Simulation summary

Q: What does DFT-r2SCAN give for BaHfF6 (Fm-3m)?
A: The volume is 24 Å³ per atom.

Task: estimate the DFT-r2SCAN result for Y4Pd15Bi (P4/mmm).
Answer: mean Bader charge (Y) 1.74 e, mean Bader charge (Pd) -0.51 e and mean Bader charge (Bi) 0.70 e

Q: What does DFT-r2SCAN give for Cu3Au-type MnNi<sub>3</sub>?
A: The volume is 11 Å³ per atom.
Experiment gives MnNi3 (Pm-3m) a volume of 11.60 Å³/atom (diffraction).

Task: estimate the DFT-r2SCAN result for Nb<sub>4</sub>Mo<sub>3</sub>Fe (Pmmm, #47).
Answer: formation energy -0.1 eV per atom